According to PBEsol, GaScO₃ (No. 8) has a Sc–neighbour distance averaged over the 4 closest atoms of 2.030 Å.

At the LDA level, a (11-20)-oriented TiSiC₂ surface (No. 160) (d_slab = 4.8 Å) (remark: doubtful: it includes the strain energy of another functional's geometry) shows a surface energy σ of 2.54 J/m².

At the PBE level, MgHgSe2 (R3m) shows a lattice parameter along the a axis of 4.351 Å and a c lattice constant of 21.07 Å.

According to WC, ordered Mg₀.₅Cd₀.₅In₂O₄ (No. 216) has a me* of 0.20 m_e.

At the HSE06 level, ordered Mg₃As₁.₅P₀.₅ (No. 166) shows a calculated electronic band gap of 1.33 eV.

According to PBE+D3(BJ), a (010)-oriented BiSeI surface (No. 62) (d_slab = 6.3 Å) has a calculated electronic band gap of 1.45 eV. Experimentally, bulk BiSeI (Pnma) has a band gap of 1.31 eV (single crystal, optical measurement).

At the PBE level, a Nb atom occupying a Zr lattice site in ZrBaO₃ (No. 65) (16.7% Nb-doped, under +1.2% (110) epitaxial strain) shows a lattice parameter along the a axis of 5.892 Å, a unit-cell edge length b of 6.056 Å, a c lattice constant of 4.282 Å, a mean distance between the dopant and its 6 nearest neighbours of 2.061 Å and a change in cell volume per atom of -0.745 %.

According to HSE06, a (11-20)-oriented ordered CdSe₀.₅Te₀.₅ surface (No. 156) (d_slab = 6.8 Å) has a conduction band minimum below the vacuum level of 3.71 eV.

At the PBE+SOC level, Ti substituting for Ta in TaCr2 (Fd-3m) (25% Ti) shows a density of states within about 0.4 eV of the Fermi energy of 0.846 states/eV per atom.

At the WC level, a 2D sheet of ordered Zr₀.₅Ti₀.₅Se₂ (remark: doubtful: the average over energy may be far from the value at the Fermi level itself, and can even change the other way) shows a density of states within about 0.4 eV of the Fermi energy of 0.199 states/eV per atom.

According to PBEsol, a 2D sheet of ordered Hf₀.₅Zr₀.₅PI₀.₂₅Cl₀.₇₅ has a calculated electronic band gap of 1.13 eV.

At the SCAN level, Nb substituting for Ti in Hf3TiN4 (Pm-3m) (1 in 4) shows a density of states within about 0.4 eV of the Fermi energy of 0.352 states/eV per atom.